triclinic C7H5Br2NO2 (space group P-1), +1% strain applied along the [010] axis | rVV10 | volume 12.0 Å³ per atom [experimental value: unstrained C7H5Br2NO2 (P-1): volume = 12.35 Å³/atom (293 K, diffraction)]